Relaxed structures from a DFT study of Pd on Al's site in AlSb (F-43m)

They can include metastable forms and reference structures, such as a clean host or a free molecule. Learned potentials proposed many of the starting structures, and made any amorphous part.

A periodic cell (Al63PdSb64, charge -1), relaxed in r2SCAN+rVV10:
128
Lattice="-12.3163 0 12.3163 0 12.3163 12.3163 -12.3163 12.3163 0" pbc="T T T"
Al -15.272 12.281 3.013
Al -12.29 9.178 3.126
Al -6.198 9.247 3.067
Al -9.31 12.355 3.058
Sb -4.609 4.604 4.613
Sb -7.697 7.679 4.624
Sb -10.758 10.758 4.634
Sb -13.841 13.864 4.617
Al -3.094 9.234 6.146
Al -12.303 12.316 6.148
Al -6.157 6.135 6.159
Al -12.306 6.166 6.157
Al -0.007 6.164 6.162
Al -9.218 9.232 6.176
Al -15.394 9.254 6.152
Al -15.402 15.368 6.159
Sb -7.705 4.603 7.704
Sb -10.768 7.695 7.708
Sb -4.617 7.68 7.694
Sb -13.851 10.789 7.697
Sb -7.669 10.774 7.706
Sb -16.955 13.848 7.713
Sb -10.763 13.855 7.691
Sb -13.857 16.916 7.689
Al -15.406 6.19 9.232
Al -12.313 9.245 9.237
Al -0.013 9.179 9.189
Al -15.403 12.312 9.244
Al -9.22 12.318 9.232
Al -12.312 15.384 9.233
Al -15.412 18.436 9.234
Al -9.238 18.476 9.241
Al -9.229 6.157 9.253
Al -6.117 9.246 9.252
Al -18.525 15.357 9.266
Sb -10.788 4.626 10.773
Sb -13.858 7.716 10.782
Sb -7.676 7.705 10.777
Sb -16.956 10.787 10.788
Sb -10.767 10.785 10.776
Sb -4.551 10.787 10.776
Sb -20.096 13.835 10.806
Sb -13.856 13.85 10.781
Sb -7.673 13.851 10.773
Sb -16.96 16.907 10.779
Sb -10.77 16.919 10.775
Sb -13.859 19.97 10.756
Pd -12.314 0.025 12.313
Al -15.311 3.065 12.263
Al -12.315 6.169 12.318
Al -15.408 9.247 12.321
Al -9.221 9.246 12.315
Al -18.519 12.314 12.329
Al -12.311 12.315 12.323
Al -6.111 12.316 12.307
Al -15.407 15.382 12.322
Al -9.22 15.385 12.312
Al -18.468 18.477 12.326
Al -12.315 18.456 12.318
Al -15.295 21.581 12.324
Al -9.327 21.57 12.297
Al -9.332 3.051 12.364
Sb -7.673 10.788 13.849
Sb -4.536 13.841 13.827
Sb -16.897 20.035 13.838
Sb -13.849 4.631 13.86
Sb -16.954 7.708 13.859
Sb -10.773 7.716 13.854
Sb -20.081 10.781 13.853
Sb -13.863 10.786 13.863
Sb -23.249 13.873 13.898
Sb -16.957 13.85 13.86
Sb -10.768 13.857 13.859
Sb -20.039 16.938 13.851
Sb -13.859 16.918 13.858
Sb -7.666 16.907 13.855
Sb -10.764 19.968 13.875
Sb -13.661 23.058 13.851
Al -12.3 3.147 15.449
Al -15.401 6.161 15.383
Al -9.226 6.188 15.401
Al -12.316 9.246 15.4
Al -15.412 12.319 15.403
Al -9.225 12.314 15.394
Al -18.492 15.409 15.393
Al -12.319 15.386 15.404
Al -6.107 15.355 15.372
Al -9.217 18.433 15.4
Al -15.391 18.477 15.391
Al -18.436 21.572 15.387
Sb -13.861 7.697 16.929
Sb -16.962 10.773 16.929
Sb -10.779 10.791 16.938
Sb -7.677 13.85 16.927
Sb -20.031 13.863 16.926
Sb -13.867 13.855 16.942
Sb -16.946 16.948 16.926
Sb -10.773 16.917 16.947
Sb -19.995 20.051 16.93
Sb -16.891 23.127 16.905
Sb -23.069 16.983 16.968
Sb -13.863 19.997 16.956
Al -9.234 9.254 18.48
Al -18.474 12.335 18.475
Al -12.329 12.316 18.487
Al -21.543 15.413 18.481
Al -15.404 15.414 18.468
Al -9.233 15.368 18.48
Al -18.473 18.496 18.474
Al -18.472 24.613 18.475
Sb -13.871 10.761 20.005
Sb -16.918 13.865 20.022
Sb -10.793 13.86 20.023
Sb -20 16.948 20.022
Sb -13.879 16.983 19.983
Sb -23.081 19.996 19.991
Sb -16.951 20.052 20.016
Sb -20.054 23.126 20.043
Al -12.34 15.457 21.505
Al -9.359 12.272 21.622
Al -15.321 12.362 21.575
Al -18.456 15.41 21.557
Al -18.508 21.572 21.562
Sb -13.718 13.881 23.067
Sb -16.916 16.947 23.098
Sb -20.041 20.029 23.108
Sb -23.276 23.044 23.106
Al -18.478 18.48 24.624

A periodic cell (Al63PdSb64, charge +1), relaxed in r2SCAN+rVV10:
128
Lattice="-12.3163 0 12.3163 0 12.3163 12.3163 -12.3163 12.3163 0" pbc="T T T"
Pd -0.026 0.016 0.025
Al -9.26 9.275 0.016
Al -3.078 6.142 3.076
Al -12.312 9.248 3.087
Al -6.154 9.219 3.082
Al -15.397 12.319 3.088
Al -9.231 12.298 3.088
Al -12.318 15.366 3.069
Sb -4.614 4.604 4.615
Sb -7.697 7.684 4.618
Sb -10.773 10.774 4.633
Sb -13.85 13.844 4.628
Al -6.164 0.018 6.164
Al -6.155 6.143 6.155
Al -12.309 6.153 6.157
Al -0.005 6.157 6.163
Al -15.399 9.242 6.174
Al -9.232 9.221 6.162
Al -3.083 9.22 6.152
Al -12.312 12.311 6.172
Al -6.159 12.294 6.158
Al -15.389 15.394 6.162
Al -9.238 15.387 6.17
Sb -7.697 4.607 7.695
Sb -10.777 7.687 7.7
Sb -4.618 7.684 7.697
Sb -13.852 10.773 7.71
Sb -7.7 10.765 7.701
Sb -10.775 13.849 7.711
Sb -16.923 13.85 7.704
Sb -13.849 16.931 7.705
Al -9.244 0.035 9.242
Al -12.304 3.07 9.233
Al -9.232 6.149 9.232
Al -18.479 9.249 9.247
Al -12.317 9.224 9.24
Al -6.16 9.221 9.233
Al -15.387 12.314 9.249
Al -9.241 12.301 9.242
Al -3.087 12.299 9.229
Al -18.458 15.401 9.234
Al -12.313 15.393 9.247
Al -6.169 15.388 9.239
Al -15.389 18.475 9.239
Al -9.245 18.484 9.245
Al -0.017 9.27 9.254
Sb -10.777 4.613 10.777
Sb -13.854 7.685 10.779
Sb -7.699 7.686 10.777
Sb -16.927 10.773 10.783
Sb -10.78 10.761 10.779
Sb -4.631 10.775 10.774
Sb -7.709 13.849 10.775
Sb -19.997 13.86 10.78
Sb -13.849 13.854 10.788
Sb -16.925 16.936 10.784
Sb -10.781 16.943 10.781
Sb -13.857 20.029 10.782
Al -9.238 3.067 12.307
Al -12.317 6.147 12.317
Al -6.157 6.154 12.312
Al -15.393 9.225 12.316
Al -9.239 9.225 12.315
Al -3.08 9.253 12.312
Al -18.462 12.316 12.32
Al -12.318 12.302 12.318
Al -6.169 12.312 12.313
Al -15.387 15.397 12.323
Al -9.245 15.394 12.312
Al -3.062 15.362 12.317
Al -12.317 18.485 12.317
Al -6.165 18.473 12.318
Sb -23.099 13.802 13.828
Sb -10.786 13.854 13.847
Sb -7.703 16.93 13.849
Sb -13.834 23.12 13.842
Sb -13.85 4.599 13.851
Sb -16.932 7.685 13.854
Sb -10.778 7.686 13.853
Sb -20.001 10.779 13.862
Sb -13.856 10.761 13.855
Sb -7.707 10.772 13.851
Sb -4.619 13.841 13.851
Sb -16.925 13.855 13.86
Sb -20.015 16.928 13.871
Sb -13.854 16.946 13.855
Sb -16.942 20.021 13.868
Sb -10.784 20.029 13.857
Al -9.244 6.155 15.399
Al -12.316 9.225 15.392
Al -6.173 9.241 15.398
Al -15.393 12.305 15.391
Al -9.246 12.315 15.385
Al -18.465 15.39 15.397
Al -12.321 15.395 15.386
Al -6.157 15.393 15.387
Al -15.396 18.477 15.394
Al -9.238 18.475 15.387
Sb -13.856 7.686 16.93
Sb -16.934 10.766 16.931
Sb -10.782 10.775 16.925
Sb -20.007 13.863 16.941
Sb -13.861 13.855 16.924
Sb -7.7 13.851 16.92
Sb -23.086 16.922 16.939
Sb -16.94 16.947 16.94
Sb -10.781 16.936 16.922
Sb -20.026 20.016 16.943
Sb -13.871 20.016 16.945
Sb -16.948 23.081 16.947
Al -9.248 9.249 18.476
Al -12.321 12.316 18.459
Al -15.398 15.39 18.464
Al -9.233 15.4 18.455
Al -18.48 18.482 18.48
Sb -13.863 10.779 20
Sb -16.944 13.863 20.007
Sb -10.78 13.86 19.993
Sb -20.019 16.943 20.019
Sb -13.871 16.929 20.012
Sb -23.095 20.031 20.026
Sb -16.944 20.015 20.026
Sb -20.026 23.097 20.024
Al -15.399 18.47 21.56
Sb -13.821 13.803 23.092
Sb -16.935 16.919 23.088
Sb -20.03 20.034 23.096
Sb -23.138 23.174 23.131

A periodic cell (Al63PdSb64, charge -3), relaxed in r2SCAN+rVV10:
128
Lattice="-12.3163 0 12.3163 0 12.3163 12.3163 -12.3163 12.3163 0" pbc="T T T"
Sb -4.617 4.629 4.619
Sb -7.7 7.711 4.615
Sb -10.786 10.781 4.575
Sb -13.86 13.853 4.582
Al -9.257 9.263 6.137
Al -12.323 12.314 6.121
Al -15.378 15.387 6.141
Al -6.157 6.173 6.16
Sb -7.697 4.629 7.7
Sb -10.77 7.697 7.687
Sb -4.612 7.71 7.705
Sb -13.859 10.774 7.684
Sb -7.692 10.773 7.693
Sb -10.783 13.847 7.686
Sb -16.94 13.869 7.692
Sb -13.862 16.947 7.697
Al -12.324 9.227 9.229
Al -15.404 12.311 9.228
Al -9.232 12.319 9.233
Al -12.309 15.405 9.229
Al -9.255 6.148 9.255
Al -6.137 9.263 9.258
Al -18.49 15.387 9.254
Al -15.373 18.503 9.259
Sb -10.776 4.58 10.776
Sb -13.854 7.679 10.779
Sb -7.687 7.696 10.771
Sb -16.948 10.774 10.774
Sb -10.774 10.766 10.776
Sb -4.576 10.78 10.787
Sb -7.686 13.849 10.784
Sb -20.049 13.854 10.772
Sb -13.858 13.861 10.771
Sb -16.934 16.946 10.77
Sb -10.779 16.949 10.78
Sb -13.849 20.061 10.785
Al -12.317 6.115 12.316
Al -15.404 9.226 12.309
Al -9.229 9.227 12.326
Al -18.511 12.314 12.31
Al -12.315 12.316 12.318
Al -6.122 12.315 12.323
Al -15.402 15.403 12.322
Al -9.229 15.404 12.312
Al -18.476 18.471 12.333
Al -12.316 18.513 12.317
Pd -12.319 24.614 12.315
Al -21.596 15.347 12.384
Al -15.359 21.59 12.398
Sb -20.056 10.78 13.847
Sb -23.157 13.791 13.79
Sb -16.945 13.847 13.849
Sb -20.013 16.927 13.841
Sb -10.783 20.061 13.849
Sb -13.806 23.15 13.804
Sb -13.857 4.578 13.856
Sb -16.946 7.696 13.863
Sb -10.778 7.678 13.854
Sb -13.857 10.766 13.859
Sb -7.683 10.775 13.86
Sb -10.769 13.86 13.863
Sb -4.585 13.855 13.861
Sb -13.853 16.948 13.854
Sb -7.697 16.948 13.863
Sb -16.941 20.003 13.852
Al -21.6 12.387 15.349
Al -15.377 6.147 15.378
Al -12.307 9.226 15.404
Al -18.493 9.265 15.377
Al -15.399 12.319 15.401
Al -9.227 12.311 15.407
Al -24.565 15.346 15.351
Al -18.488 15.392 15.397
Al -12.321 15.404 15.403
Al -6.142 15.389 15.381
Al -21.552 18.448 15.398
Al -15.406 18.478 15.405
Al -9.257 18.506 15.375
Al -18.466 21.538 15.406
Al -12.398 21.591 15.357
Al -15.364 24.556 15.363
Sb -13.861 7.696 16.945
Sb -16.936 10.774 16.943
Sb -20.014 13.84 16.934
Sb -13.848 13.849 16.947
Sb -7.691 13.869 16.942
Sb -23.109 16.926 16.935
Sb -16.934 16.918 16.933
Sb -10.77 16.947 16.935
Sb -20.018 19.998 16.932
Sb -13.851 20.002 16.939
Sb -16.943 23.095 16.942
Sb -10.774 10.775 16.95
Al -15.373 9.262 18.497
Al -18.475 12.333 18.474
Al -12.309 12.315 18.512
Al -21.552 15.392 18.46
Al -15.398 15.392 18.489
Al -9.252 15.389 18.492
Al -24.615 18.471 18.472
Al -18.475 18.459 18.474
Al -12.332 18.472 18.477
Al -21.544 21.538 18.484
Al -15.406 21.538 18.464
Al -18.474 24.619 18.475
Sb -16.935 13.84 20.015
Sb -10.771 13.855 20.049
Sb -20.016 16.918 20.015
Sb -13.842 16.928 20.012
Sb -23.099 20.004 20.01
Sb -16.932 19.999 20.016
Sb -20.008 23.095 20.006
Sb -13.846 10.782 20.058
Al -21.544 18.479 21.544
Al -18.484 21.539 21.543
Al -15.35 12.387 21.6
Al -12.384 15.349 21.596
Al -18.461 15.393 21.552
Al -15.398 18.449 21.551
Al -24.552 21.592 21.592
Al -21.586 24.556 21.586
Sb -16.936 16.927 23.108
Sb -20.009 20.004 23.097
Sb -23.145 23.152 23.145
Sb -13.792 13.793 23.156
Al -15.353 15.347 24.565
Al -18.473 18.472 24.615
Al -21.592 21.592 24.551

A periodic cell (Al63PdSb64, charge -2, atomic moments summing to 0.6 μB), relaxed in r2SCAN+rVV10:
128
Lattice="-12.3163 0 12.3163 0 12.3163 12.3163 -12.3163 12.3163 0" pbc="T T T"
Al -6.174 9.245 3.07
Sb -4.606 4.609 4.613
Sb -7.687 7.682 4.623
Sb -10.761 10.77 4.603
Sb -13.843 13.855 4.588
Al -15.396 9.254 6.144
Al -12.309 12.317 6.13
Al -15.389 15.365 6.144
Al -6.152 6.139 6.163
Al -12.317 6.168 6.157
Al -9.234 9.237 6.152
Al -3.069 9.241 6.173
Al -12.307 18.474 6.165
Sb -7.703 4.608 7.709
Sb -10.765 7.696 7.703
Sb -4.611 7.68 7.7
Sb -13.851 10.792 7.69
Sb -7.685 10.765 7.698
Sb -16.951 13.851 7.696
Sb -10.771 13.855 7.684
Sb -13.859 16.918 7.687
Al -15.403 6.18 9.232
Al -12.315 9.248 9.231
Al -6.137 9.238 9.245
Al -15.4 12.323 9.238
Al -9.225 12.324 9.228
Al -12.306 15.396 9.231
Al -15.392 18.451 9.243
Al -9.249 6.142 9.259
Al -18.509 15.36 9.258
Sb -10.792 4.589 10.783
Sb -13.853 7.714 10.781
Sb -7.688 7.694 10.774
Sb -16.947 10.789 10.782
Sb -10.765 10.784 10.774
Sb -4.583 10.779 10.764
Sb -20.077 13.839 10.794
Sb -13.851 13.862 10.782
Sb -7.678 13.854 10.774
Sb -16.95 16.914 10.776
Sb -10.764 16.933 10.775
Sb -13.851 19.999 10.761
Pd -12.289 0.066 12.284
Al -12.32 6.149 12.314
Al -18.474 6.168 12.311
Al -15.403 9.248 12.32
Al -9.224 9.242 12.319
Al -18.511 12.316 12.321
Al -12.31 12.319 12.323
Al -6.123 12.316 12.311
Al -15.4 15.395 12.329
Al -9.222 15.395 12.313
Al -18.464 18.479 12.329
Al -12.31 18.478 12.316
Al -15.323 21.594 12.329
Al -21.625 15.349 12.387
Sb -13.849 4.596 13.85
Sb -10.78 7.705 13.848
Sb -4.57 13.855 13.836
Sb -20.026 16.939 13.844
Sb -16.903 20.037 13.836
Sb -13.721 23.143 13.772
Sb -16.934 7.698 13.867
Sb -20.049 10.774 13.86
Sb -13.857 10.782 13.869
Sb -7.679 10.784 13.854
Sb -23.167 13.818 13.895
Sb -16.951 13.852 13.858
Sb -10.766 13.86 13.863
Sb -13.85 16.934 13.864
Sb -7.677 16.923 13.861
Sb -10.759 19.998 13.863
Al -15.317 24.59 15.325
Al -15.377 6.147 15.383
Al -9.232 6.173 15.398
Al -12.312 9.239 15.408
Al -15.406 12.322 15.407
Al -9.225 12.316 15.405
Al -21.571 12.37 15.389
Al -24.579 15.408 15.4
Al -18.488 15.408 15.395
Al -12.316 15.393 15.409
Al -6.128 15.368 15.383
Al -15.39 18.491 15.396
Al -9.231 18.456 15.399
Al -18.449 21.561 15.396
Al -12.324 21.568 15.364
Sb -13.858 7.692 16.944
Sb -16.939 10.762 16.942
Sb -10.777 10.786 16.948
Sb -20.003 13.858 16.949
Sb -13.86 13.855 16.95
Sb -7.686 13.858 16.944
Sb -16.941 16.951 16.924
Sb -20.008 20.035 16.934
Sb -13.841 20.027 16.932
Sb -16.908 23.119 16.91
Sb -10.769 16.922 16.953
Sb -23.082 16.962 16.954
Al -18.473 12.318 18.474
Al -12.323 12.315 18.503
Al -21.544 15.413 18.474
Al -15.406 15.414 18.472
Al -9.248 15.367 18.503
Al -18.476 18.49 18.475
Al -21.551 21.561 18.492
Al -18.477 24.603 18.474
Sb -13.859 10.77 20.041
Sb -16.946 13.862 19.997
Sb -20.009 16.947 20.021
Sb -13.863 16.957 20.003
Sb -23.092 19.998 20.007
Sb -16.94 20.041 20.009
Sb -20.04 23.117 20.037
Sb -10.796 13.848 20.057
Al -18.464 15.41 21.55
Al -15.377 12.377 21.557
Al -12.387 15.379 21.577
Al -21.544 18.488 21.558
Al -24.592 21.545 21.559
Al -18.496 21.566 21.554
Al -21.647 24.56 21.628
Sb -13.851 13.831 23.113
Sb -16.943 16.96 23.09
Sb -20.014 20.018 23.11
Sb -23.201 23.065 23.164
Al -15.368 15.393 24.564
Al -21.592 21.567 24.594

A periodic cell (Al63PdSb64, atomic moments summing to 0.5 μB), relaxed in r2SCAN+rVV10:
128
Lattice="-12.3163 0 12.3163 0 12.3163 12.3163 -12.3163 12.3163 0" pbc="T T T"
Al -3.052 0.009 3.062
Al -3.068 6.129 3.066
Al -6.156 9.218 3.078
Al -12.293 9.269 3.061
Al -9.206 12.314 3.115
Sb -4.614 4.605 4.617
Sb -7.698 7.684 4.622
Sb -10.762 10.774 4.637
Sb -13.84 13.855 4.625
Al -3.083 9.218 6.146
Al -6.159 0.007 6.158
Al -6.16 6.139 6.158
Al -12.312 6.161 6.154
Al 0 6.163 6.165
Al -9.234 9.217 6.17
Al -15.388 9.257 6.159
Al -12.306 12.316 6.169
Al -6.159 12.299 6.159
Al -15.393 15.383 6.161
Sb -7.705 4.603 7.701
Sb -10.777 7.682 7.71
Sb -4.621 7.683 7.694
Sb -13.848 10.783 7.714
Sb -7.697 10.764 7.701
Sb -16.936 13.851 7.711
Sb -10.766 13.859 7.708
Sb -13.854 16.927 7.698
Al -15.397 6.17 9.234
Al -12.314 9.231 9.246
Al -6.164 9.216 9.236
Al -18.481 9.252 9.241
Al -9.23 12.311 9.241
Al -18.487 15.382 9.249
Al -12.309 15.399 9.243
Al -15.399 18.463 9.236
Al -9.249 6.127 9.251
Al -15.394 12.318 9.255
Sb -10.79 4.581 10.789
Sb -13.851 7.69 10.785
Sb -7.705 7.681 10.777
Sb -16.941 10.781 10.792
Sb -10.772 10.772 10.781
Sb -4.626 10.773 10.758
Sb -20.029 13.844 10.793
Sb -13.851 13.864 10.787
Sb -7.695 13.865 10.769
Sb -16.941 16.928 10.781
Sb -10.776 16.948 10.778
Sb -13.859 20.017 10.767
Pd -12.316 0.071 12.323
Al -12.318 6.137 12.319
Al -15.397 9.23 12.317
Al -9.236 9.228 12.319
Al -21.578 9.272 12.316
Al -3.049 9.275 12.297
Al -18.48 12.317 12.335
Al -12.316 12.312 12.318
Al -6.153 12.319 12.302
Al -21.577 15.358 12.344
Al -15.398 15.398 12.326
Al -9.236 15.401 12.309
Al -18.471 18.476 12.318
Al -12.317 18.488 12.316
Sb -13.846 4.58 13.849
Sb -7.692 10.78 13.843
Sb -10.78 13.865 13.847
Sb -4.609 13.851 13.841
Sb -16.919 20.039 13.847
Sb -13.801 23.157 13.813
Sb -16.929 7.682 13.856
Sb -10.778 7.684 13.852
Sb -20.013 10.77 13.871
Sb -13.857 10.769 13.855
Sb -23.093 13.791 13.893
Sb -16.935 13.859 13.869
Sb -20.018 16.933 13.866
Sb -13.857 16.946 13.853
Sb -7.693 16.93 13.853
Sb -10.769 20.016 13.858
Al -12.315 9.227 15.39
Al -6.148 9.254 15.391
Al -15.4 12.306 15.395
Al -9.24 12.317 15.38
Al -24.603 15.379 15.399
Al -18.468 15.406 15.402
Al -12.325 15.398 15.389
Al -6.149 15.385 15.386
Al -21.549 18.481 15.403
Al -15.387 18.495 15.388
Al -9.235 18.464 15.396
Sb -13.857 7.683 16.924
Sb -16.939 10.764 16.932
Sb -10.78 10.779 16.922
Sb -13.865 13.857 16.924
Sb -7.7 13.853 16.925
Sb -23.083 16.944 16.948
Sb -10.782 16.927 16.935
Sb -16.931 16.96 16.93
Sb -20.009 20.033 16.934
Sb -13.85 20.038 16.926
Sb -16.925 23.106 16.931
Sb -19.993 13.872 16.958
Al -9.24 9.253 18.475
Al -12.328 12.312 18.463
Al -21.547 15.405 18.488
Al -15.4 15.402 18.46
Al -9.244 15.381 18.475
Al -18.473 18.492 18.475
Sb -13.869 10.769 19.997
Sb -10.793 13.845 20.013
Sb -16.953 13.871 19.991
Sb -13.867 16.936 20.011
Sb -20.014 16.958 20.02
Sb -23.098 20.033 20.017
Sb -16.935 20.033 20.013
Sb -20.023 23.105 20.021
Al -15.423 12.311 21.514
Al -18.475 15.408 21.549
Al -12.323 9.262 21.56
Al -9.267 12.312 21.574
Al -12.338 15.363 21.563
Al -21.558 18.498 21.559
Sb -13.872 13.781 23.078
Sb -16.932 16.942 23.086
Sb -20.023 20.037 23.101
Sb -23.159 23.142 23.136
Al -15.378 15.367 24.6
Al -18.479 18.478 24.628

A periodic cell (Al26PdSb27, charge +1), relaxed in HSE06:
54
Lattice="9.2372 0 -9.2372 0 9.2372 -9.2372 9.2372 9.2372 0" pbc="T T T"
Sb 16.991 17.066 -16.99
Sb 13.868 13.882 -16.938
Sb 10.879 10.578 -16.819
Al 9.268 6.233 -15.403
Al 9.294 12.256 -15.39
Sb 13.853 10.851 -13.857
Sb 16.936 13.882 -13.866
Sb 13.857 16.941 -13.855
Sb 10.803 7.68 -13.796
Sb 7.73 10.789 -13.812
Sb 10.776 13.885 -13.838
Al 6.168 6.174 -12.304
Al 9.251 9.225 -12.283
Al 6.177 12.341 -12.296
Al 12.299 12.343 -12.297
Sb 16.818 10.563 -10.906
Sb 10.752 4.515 -10.75
Sb 7.722 7.676 -10.754
Sb 13.794 7.673 -10.801
Sb 10.768 10.8 -10.765
Sb 7.704 13.9 -10.772
Sb 13.849 13.878 -10.77
Sb 4.659 10.787 -10.744
Sb 10.715 17.066 -10.725
Al 15.408 6.231 -9.265
Al 15.405 12.248 -9.266
Pd 9.23 0.229 -9.244
Al 9.24 6.099 -9.234
Al 3.065 6.235 -9.201
Al 6.191 9.224 -9.224
Al 12.283 9.222 -9.25
Al 3.074 12.252 -9.187
Al 9.236 12.351 -9.238
Sb 7.729 4.515 -7.716
Sb 4.678 7.68 -7.671
Sb 10.758 7.675 -7.714
Sb 7.707 10.8 -7.707
Sb 13.814 10.78 -7.721
Sb 10.769 13.897 -7.702
Al 6.185 6.065 -6.189
Al 12.31 6.17 -6.164
Al 9.223 9.223 -6.191
Al 6.175 12.343 -6.176
Al 12.299 12.342 -6.175
Al 6.155 0.116 -6.144
Al 3.19 9.169 -6.046
Sb 7.673 7.673 -4.679
Sb 10.752 10.781 -4.662
Sb 4.619 4.591 -4.617
Al 6.031 9.152 -3.205
Al 3.089 0.115 -3.084
Al 3.048 6.065 -3.051
Al 9.213 6.229 -3.071
Al 9.199 12.253 -3.08

A periodic cell (Al26PdSb27, charge -1), relaxed in HSE06:
54
Lattice="9.2372 0 -9.2372 0 9.2372 -9.2372 9.2372 9.2372 0" pbc="T T T"
Al 12.269 12.316 -18.401
Sb 17.096 16.847 -17.034
Sb 10.723 10.743 -16.945
Sb 13.851 13.886 -16.934
Al 6.274 9.239 -15.49
Al 12.284 9.31 -15.412
Al 9.3 12.334 -15.415
Al 15.373 12.333 -15.385
Sb 10.805 7.7 -13.861
Sb 7.732 10.785 -13.878
Sb 13.852 10.776 -13.86
Sb 10.792 13.885 -13.859
Sb 16.911 13.888 -13.856
Sb 13.853 17.01 -13.856
Al 6.142 6.199 -12.322
Al 12.325 6.161 -12.298
Al 9.253 9.232 -12.327
Al 15.421 9.312 -12.304
Al 6.133 12.263 -12.329
Al 12.332 12.332 -12.33
Al 18.414 12.347 -12.302
Sb 10.776 4.617 -10.77
Sb 7.697 7.72 -10.77
Sb 13.893 7.707 -10.79
Sb 10.793 10.781 -10.785
Sb 16.979 10.757 -10.781
Sb 7.678 13.8 -10.797
Sb 13.854 13.888 -10.782
Sb 4.575 10.778 -10.741
Sb 10.62 16.849 -10.67
Al 15.439 12.325 -9.307
Al 6.185 15.382 -9.253
Al 9.238 6.162 -9.237
Al 6.134 9.232 -9.22
Al 12.343 9.233 -9.249
Pd 18.461 9.253 -9.247
Al 9.239 12.3 -9.233
Al 12.292 15.382 -9.211
Sb 7.702 4.617 -7.702
Sb 4.587 7.704 -7.676
Sb 10.778 7.719 -7.702
Sb 7.682 10.781 -7.684
Sb 13.905 10.778 -7.731
Sb 10.804 13.797 -7.668
Al 6.158 6.159 -6.168
Al 12.329 6.193 -6.151
Al 0.04 6.123 -6.139
Al 9.226 9.233 -6.144
Al 12.35 12.26 -6.138
Sb 4.621 4.613 -4.615
Sb 7.674 7.704 -4.608
Sb 10.745 10.787 -4.59
Al 9.202 6.125 -3.092
Al 12.203 9.241 -2.979

A periodic cell (Al26PdSb27, charge -2, net moment 1 μB), relaxed in HSE06 with forces of up to 0.13 eV/Å left:
54
Lattice="9.2372 0 -9.2372 0 9.2372 -9.2372 9.2372 9.2372 0" pbc="T T T"
Al 12.27 12.288 -18.418
Al 15.41 15.395 -18.448
Sb 10.716 10.721 -16.987
Sb 17.014 16.918 -17.016
Sb 13.841 13.851 -16.948
Al 15.448 18.432 -15.459
Al 12.268 9.295 -15.438
Al 9.291 12.289 -15.436
Al 15.365 12.309 -15.388
Al 12.314 15.384 -15.398
Al 18.437 15.39 -15.416
Sb 10.772 7.692 -13.883
Sb 13.843 10.74 -13.868
Sb 7.695 10.777 -13.885
Sb 10.765 13.851 -13.871
Sb 16.917 13.855 -13.862
Sb 13.844 16.955 -13.866
Al 12.303 6.169 -12.31
Al 9.231 9.228 -12.341
Al 15.42 9.295 -12.295
Al 12.322 12.308 -12.347
Al 18.404 12.302 -12.3
Al 9.26 15.391 -12.307
Al 15.374 15.388 -12.331
Al 12.248 18.433 -12.267
Sb 10.771 4.598 -10.786
Sb 7.686 7.694 -10.786
Sb 13.875 7.697 -10.784
Sb 16.966 10.736 -10.758
Sb 4.584 10.775 -10.776
Sb 10.773 10.771 -10.791
Sb 7.683 13.846 -10.79
Sb 13.844 13.852 -10.787
Sb 10.683 16.92 -10.708
Pd 18.454 9.249 -9.255
Al 15.42 12.297 -9.31
Al 12.286 15.396 -9.274
Al 9.227 6.136 -9.246
Al 6.131 9.227 -9.242
Al 12.326 9.23 -9.246
Al 9.233 12.317 -9.241
Sb 7.688 4.598 -7.702
Sb 4.585 7.694 -7.701
Sb 10.766 7.694 -7.707
Sb 7.682 10.771 -7.701
Sb 13.877 10.776 -7.713
Sb 10.784 13.845 -7.689
Al 6.16 6.168 -6.173
Al 12.321 12.294 -6.158
Al 9.228 9.23 -6.148
Sb 4.612 4.627 -4.624
Sb 7.69 7.695 -4.603
Sb 10.762 10.78 -4.602
Al 6.145 3.06 -3.087

A periodic cell (Al26PdSb27, charge -3), relaxed in HSE06:
54
Lattice="9.2372 0 -9.2372 0 9.2372 -9.2372 9.2372 9.2372 0" pbc="T T T"
Al 12.263 12.253 -18.419
Al 15.42 15.424 -18.394
Sb 10.684 10.693 -17.027
Sb 13.833 13.827 -16.967
Sb 16.962 16.995 -16.982
Al 12.253 9.309 -15.458
Al 9.291 12.251 -15.449
Al 15.359 12.309 -15.381
Al 12.308 15.343 -15.401
Al 18.378 15.427 -15.438
Al 15.399 18.395 -15.416
Sb 10.761 7.695 -13.899
Sb 13.845 10.726 -13.866
Sb 7.672 10.775 -13.88
Sb 10.741 13.827 -13.878
Sb 16.941 13.833 -13.857
Sb 13.846 16.897 -13.864
Al 12.328 12.309 -12.354
Al 12.298 6.184 -12.309
Al 9.227 9.231 -12.346
Al 15.437 9.309 -12.271
Al 6.167 12.327 -12.306
Al 18.402 12.266 -12.286
Al 9.316 15.425 -12.289
Al 15.386 15.353 -12.326
Al 12.296 18.396 -12.311
Sb 10.777 4.589 -10.79
Sb 7.688 7.686 -10.786
Sb 13.88 7.698 -10.771
Sb 4.594 10.775 -10.799
Sb 10.77 10.776 -10.789
Sb 13.853 13.834 -10.772
Sb 7.698 13.898 -10.775
Sb 16.996 10.712 -10.715
Sb 10.729 16.996 -10.749
Al 15.423 12.267 -9.31
Al 12.274 15.428 -9.332
Al 9.228 6.121 -9.244
Al 6.13 9.231 -9.246
Al 12.329 9.236 -9.238
Al 9.232 12.337 -9.241
Sb 7.682 4.588 -7.697
Sb 4.577 7.695 -7.712
Sb 10.771 7.682 -7.703
Sb 7.686 10.777 -7.701
Sb 13.867 10.782 -7.687
Sb 10.766 13.902 -7.709
Al 6.166 6.185 -6.174
Al 12.298 12.332 -6.175
Al 9.236 9.234 -6.144
Sb 4.615 4.639 -4.622
Sb 7.702 7.7 -4.59
Sb 10.785 10.781 -4.606
Pd 9.218 9.202 -0.018
